DFT results

DFT (PBEsol) gives SrTaNO2 in I4cm a volume of 13.0 Å^3/atom.
r2SCAN meta-GGA gives Sc8Sn3Bi in I4mm, #107 a volume of 24.0 Å^3/atom.
r2SCAN meta-GGA gives Y2Cr2CSi2 in C2/m a volume of 15.9 Å^3/atom.
PET-MAD-S 1.6 (machine-learned potential) predicts that CuAg5As2S8 in C2, #5 has a volume of 21.9 Å^3/atom.
vdW-DF3-opt2 gives CaMgLa4Zn6 in I4/mmm, #139 a volume of 24.1 Å^3/atom.
rVV10 predicts that As2SO in P-1, #2 has a volume of 21.2 Å^3/atom.
MACE-MPA-0 (machine-learned potential) gives Co3Ag2Cu2 in I4mm, #107 a volume of 13.4 Å^3/atom.
DFT-LDA predicts that Cu2ZnGa2Se3S2 in Cm, #8 has a volume of 19.8 Å^3/atom.
HSE06+D3 predicts that Bi2TeSeS in C2/m, #12 has a volume of 29.9 Å^3/atom.
DFT (PBEsol) gives Ga2CrAlO6 in R3, #146 a volume of 9.4 Å^3/atom.
r2SCAN meta-GGA gives Al3Ga2NP4 in Imm2, #44 a volume of 18.1 Å^3/atom.
r2SCAN meta-GGA predicts that Zr2TaMoC4 in R3m has a volume of 11.8 Å^3/atom.
r2SCAN meta-GGA gives Hf2Ni2Ga in P4/mbm, #127 a volume of 15.7 Å^3/atom.
DFT (PBEsol) gives MoPt in Pmma, #51 a volume of 14.9 Å^3/atom.
r2SCAN meta-GGA predicts that CoPdNi5 in R3m, #160 has a volume of 11.3 Å^3/atom.
DFT (PBEsol) predicts that SrZnSi in P-6m2, #187 has a volume of 23.2 Å^3/atom.
r2SCAN meta-GGA predicts that CuGaOS in P2_1/c, #14 has a volume of 16.8 Å^3/atom.
MACE-MPA-0 (machine-learned potential) predicts that CaMgF4 in C2/c, #15 has a volume of 12.9 Å^3/atom.
HSE06 hybrid DFT predicts that BaHfSe3 in Cmcm, #63 has a volume of 29.6 Å^3/atom.
HSE06 hybrid DFT predicts that SrPtTeO6 in P312, #149 has a volume of 14.1 Å^3/atom.
MACE-MPA-0 (machine-learned potential) gives Nb4CoIr3 in Pm a volume of 15.8 Å^3/atom.
r2SCAN meta-GGA predicts that TaRhCu3Ni in R3m, #160 has a volume of 12.4 Å^3/atom.
SevenNet-l3i5+D3(BJ) (machine-learned potential) gives Ag4BiSb3O4S4 in I4mm a volume of 16.8 Å^3/atom.
DFT (PBEsol) predicts that NiZn13 in C2/m, #12 has a volume of 13.7 Å^3/atom.
r2SCAN meta-GGA predicts that Zr2NbTi3Ge2Si in Amm2, #38 has a volume of 17.3 Å^3/atom.
r2SCAN meta-GGA predicts that RhAsS in P2_13, #198 has a volume of 16.3 Å^3/atom.
DFT (PBEsol) gives VPd2Au in R3m a volume of 14.8 Å^3/atom.
HSE06 hybrid DFT gives LuSeO3F in P2_1/m, #11 a volume of 16.2 Å^3/atom.
PET-OMat-S (machine-learned potential) predicts that Hf3Sn5B4N4 in Cm, #8 (remark: doubtful: it relaxed to a cell whose proportions differ from the given one's by over 8%) has a volume of 17.3 Å^3/atom.
r2SCAN meta-GGA predicts that bcc Cr has a volume of 11.3 Å^3/atom. In experiments on it, the volume is 11.99 Å³/atom (diffraction).
DFT (PBEsol) predicts that Nb6Mo5Rh in Immm has a volume of 16.2 Å^3/atom.
DFT (PBEsol) gives Ta8Co in I4/mmm, #139 a volume of 16.8 Å^3/atom.